We ran PET-OMAD-S (machine-learned potential) on ordered MgTe₀.₁₂₅S₀.₃₇₅Se₀.₅ in R3̄m and found that its incompressibility is 64 GPa.
We ran PET-OMat-S (machine-learned potential) on ordered ReSi₀.₅Ge₀.₅ in P2₁ and found that its incompressibility is 215 GPa.
When As4 Bi1 Ga4 In4 Sb3 in R3m is calculated with PET-OMat-S (machine-learned potential), the incompressibility is 44 GPa.
We ran MACE-MPA-0+D3(BJ) (machine-learned potential) on In2Ga6Se5S3 in P3m1 and found that its incompressibility is 31 GPa.
We ran r2SCAN+D3(BJ) on Br1 Cl2 Li3 in I4/mmm and found that its incompressibility is 35 GPa.
We ran PET-MAD-S 1.6 (machine-learned potential) on ordered InAlSe₁.₅S₁.₅ in C2 and found that its incompressibility is 80 GPa.
We ran MACE-MPA-0 (machine-learned potential) on ordered Zr₀.₂₅Hf₀.₅Ti₀.₂₅N in Cm and found that its incompressibility is 264 GPa.
We ran PBEsol on ordered Al₀.₅In₀.₂₅Ga₀.₂₅P in Pm and found that its incompressibility is 80 GPa.
When ordered InSe₀.₅S₀.₅ in P6₃mc is calculated with PBE+D3(BJ), the incompressibility is 28 GPa.
When zinc blende cuprous chloride is calculated with r²SCAN, the incompressibility is 57 GPa. Experimentally, it has a bulk modulus of 39.8 GPa (from measured elastic constants).
When C4 Nb1 Si3 in P3m1 is calculated with PET-OMat-S (machine-learned potential), the incompressibility is 195 GPa.
When rubidium hexaiodostannate(IV) in Fm3̄m is calculated with PBEsol, the incompressibility is 12 GPa.
When NaAgCo2O4 in C2/m is calculated with PBEsol, the incompressibility is 159 GPa.
We ran PET-MAD-S 1.6+D3(BJ) (machine-learned potential) on Cl6 Cs1 Pb1 Rb3 in R3̄c and found that its incompressibility is 17 GPa.
We ran PBE on ordered PbHf₀.₅Zr₀.₅O₃ in R3m and found that its incompressibility is 124 GPa.
We ran LDA on Cu6Br5Cl in P31m and found that its incompressibility is 63 GPa.